Calculated properties

Task: estimate the r2SCAN result for monoclinic MnFe6 in C2/m (uniaxial strain ε = +3% along [010]) (remark: not the ground state; doubtful: it relaxed to a cell whose proportions differ from the given one's by over 8%).
Answer: atomic volume 12.6 Å³/atom

Q: What does PBEsol give for trigonal CsYMnCl6 in P-31m?
A: The atomic volume is 30.8 Å³/atom.

Q: What does LDA give for tetragonal BaRhCoSn2 in P4/nmm?
A: The atomic volume is 21.2 Å³/atom.

Q: What does SevenNet-0 (machine-learned potential) give for monoclinic Zr2S3 in C2/m (uniaxial strain ε = -1.5% along [100])?
A: The atomic volume is 20.6 Å³/atom.

Task: estimate the PBEsol result for hexagonal scandium phosphate (ScPO4) in P6222.
Answer: atomic volume 17.8 Å³/atom
In the lab, ScPO4 (I41/amd) shows a volume of 10.50 Å³/atom (diffraction).

Task: estimate the PBEsol result for triclinic AcLaTl2Te3Se in P1.
Answer: atomic volume 36.0 Å³/atom

Task: estimate the r2SCAN result for hexagonal NbAuGa in P63/mmc.
Answer: atomic volume 16.7 Å³/atom

Task: estimate the SG4 result for Rh2Ga2Sn in P-3m1.
Answer: atomic volume 16.8 Å³/atom

Q: What does HSE06 give for monoclinic InSiGe2C3N in Pm?
A: The atomic volume is 12.2 Å³/atom.

Task: estimate the PET-OMat-S (machine-learned potential) result for RbSnTe2 in I4/mcm.
Answer: atomic volume 39.4 Å³/atom

Q: What does PBEsol give for Mg2GeO4 in Fd-3m?
A: The atomic volume is 10.1 Å³/atom.
When it is measured, the volume is 10.01 Å³/atom (diffraction).

Q: What does BEEF-vdW give for tetragonal Cu3NS4 in I-42m?
A: The atomic volume is 16.4 Å³/atom.

Task: estimate the GAM result for Ca3Y in Cmmm (at 2 GPa).
Answer: atomic volume 36.1 Å³/atom

Q: What does PBEsol give for tetragonal Rb2VBr5 in I4mm?
A: The atomic volume is 34.9 Å³/atom.

Q: What does HSE06 give for trigonal sodium hexafluoroiridate(IV) (Na2IrF6) in P-31m?
A: The atomic volume is 13.6 Å³/atom.

Task: estimate the PET-OMat-S (machine-learned potential) result for tetragonal ordered TiVSi0.5Ge0.5 in I4mm.
Answer: atomic volume 14.9 Å³/atom